Simulation summary

Task: estimate the BEEF-vdW result for LiCuPt2 (Fm-3m, #225) (remark: without LO-TO splitting).
Answer: ω_max(Γ) 407 cm-1

Q: What does MACE-MPA-0 (machine-learned potential) give for 2H-CuAlO2 (P63/mmc) (+0.8% biaxial strain in the (10-10) plane) (remark: without LO-TO splitting)?
A: The ω_max(Γ) is 736 cm-1.
Experimentally, unstrained CuAlO2 (delafossite 3R, R-3m) has a highest zone-centre phonon of 773 cm⁻¹ (powder, 300 K, Raman spectroscopy).

Task: estimate the r2SCAN result for GaCu2BS4 (I-4, #82) (remark: without LO-TO splitting).
Answer: ω_max(Γ) 599 cm-1

Q: What does PET-MAD-S 1.6 (machine-learned potential) give for Ti3WCu2 (P4/mmm) (remark: without LO-TO splitting)?
A: The ω_max(Γ) is 260 cm-1.

Task: estimate the PBEsol result for MgGeN2 (R3m) (remark: without LO-TO splitting).
Answer: ω_max(Γ) 822 cm-1

Task: estimate the PBEsol result for Al3In3N2Sb4 (P3m1, #156) (remark: without LO-TO splitting).
Answer: ω_max(Γ) 668 cm-1

Q: What does r2SCAN give for Ni3Fe5 (R32, #155) (remark: without LO-TO splitting)?
A: The ω_max(Γ) is 353 cm-1.

Q: What does PET-OMAD-S (machine-learned potential) give for galena (PbS) (Fm-3m, #225) ((111) biaxial strain, ε = -2%) (remark: without LO-TO splitting)?
A: The ω_max(Γ) is 87 cm-1.
As measured, unstrained PbS (Fm-3m) has a highest zone-centre phonon of 65 cm⁻¹ (at 300 K).

Task: estimate the r2SCAN result for NiB4 (R-3m, #166) (+2% biaxial strain in (0001), no Poisson relaxation) (remark: without LO-TO splitting).
Answer: ω_max(Γ) 935 cm-1

Task: estimate the r2SCAN result for Zn7HgS6Te2 (P3m1, #156) (remark: without LO-TO splitting).
Answer: ω_max(Γ) 337 cm-1

Q: What does HSE06 give for Sr2Bi2O7 (Imma) (-2.4% uniaxial strain along [001], other dimensions held) (remark: without LO-TO splitting)?
A: The ω_max(Γ) is 726 cm-1.

Task: estimate the PBEsol result for TaScO4 (C2/c, #15) (with the lattice vectors of LuTaO4) (remark: without LO-TO splitting).
Answer: ω_max(Γ) 762 cm-1

Task: estimate the HSE06+D3 result for Sr2TeBr2 (R-3m, #166) (remark: without LO-TO splitting).
Answer: ω_max(Γ) 160 cm-1

Q: What does r2SCAN give for BaCaZnTe3 (Cmcm) (remark: without LO-TO splitting)?
A: The ω_max(Γ) is 203 cm-1.

Q: What does MEAM (force field) give for CoMn (Pmma, #51) ((001) biaxial strain, ε = +0.5%) (remark: without LO-TO splitting)?
A: The ω_max(Γ) is 249 cm-1.

Task: estimate the r2SCAN result for PtRhIrTi (Pmmm, #47) (remark: without LO-TO splitting).
Answer: ω_max(Γ) 222 cm-1

Q: What does PBEsol give for InLiHf2 (P4/mmm, #123) (remark: without LO-TO splitting)?
A: The ω_max(Γ) is 446 cm-1.

Task: estimate the PET-MAD-S 1.6 (machine-learned potential) result for MoP (P-6m2, #187) (remark: without LO-TO splitting).
Answer: ω_max(Γ) 368 cm-1
In the lab, MoP (P-6m2) shows a highest zone-centre phonon of 409 cm⁻¹ (single crystal, Raman at room temperature).

Q: What does HSE06+D3(BJ) give for ZrPt2S2Se4 (C2/m) (remark: without LO-TO splitting)?
A: The ω_max(Γ) is 328 cm-1.

Task: estimate the PBEsol result for Nb2Ta4C3 (P3m1, #156) (remark: without LO-TO splitting).
Answer: ω_max(Γ) 662 cm-1

Task: estimate the PBEsol result for Cd2Mg4TeSe5 (P1, #1) (+2% strain along the [001] axis, no transverse cell relaxation) (remark: without LO-TO splitting).
Answer: ω_max(Γ) 283 cm-1

Task: estimate the LDA result for InScSb2Se6 (R3m, #160) (remark: without LO-TO splitting).
Answer: ω_max(Γ) 264 cm-1

Q: What does PET-MAD-S 1.6 (machine-learned potential) give for Ru3TiSc2Si3 (Amm2, #38) (remark: without LO-TO splitting)?
A: The ω_max(Γ) is 399 cm-1.

Task: estimate the r2SCAN result for InAl4P4As (R3m) (+2% uniaxial strain along [1-100], other dimensions held) (remark: without LO-TO splitting).
Answer: ω_max(Γ) 464 cm-1

Q: What does MACE-MPA-0 (machine-learned potential) give for Ca2PtO4 (Cmmm) (remark: without LO-TO splitting)?
A: The ω_max(Γ) is 521 cm-1.

Task: estimate the PET-OMat-S (machine-learned potential) result for KGdTe2 (R-3m) (remark: without LO-TO splitting).
Answer: ω_max(Γ) 140 cm-1

Q: What does PBEsol give for AlFe2La (R-3m, #166) (remark: without LO-TO splitting)?
A: The ω_max(Γ) is 388 cm-1.

Q: What does r2SCAN give for Cd2HgSSe2 (P3m1, #156) (with the lattice vectors of HgZn2SSe2) (remark: without LO-TO splitting)?
A: The ω_max(Γ) is 332 cm-1.

Task: estimate the SevenNet-l3i5 (machine-learned potential) result for Co4Fe3Ge (P4/mmm, #123) (under 8 GPa) (remark: without LO-TO splitting).
Answer: ω_max(Γ) 269 cm-1

Task: estimate the PBEsol result for WTaCN (Pmm2, #25) (remark: without LO-TO splitting).
Answer: ω_max(Γ) 686 cm-1

Q: What does MACE-MPA-0 (machine-learned potential) give for LuBa2PO6 (Fm-3m, #225) (remark: without LO-TO splitting)?
A: The ω_max(Γ) is 636 cm-1.

Q: What does r2SCAN give for RbHS (Cmcm, #63) ((001) biaxial strain, ε = -2%) (remark: without LO-TO splitting)?
A: The ω_max(Γ) is 2632 cm-1.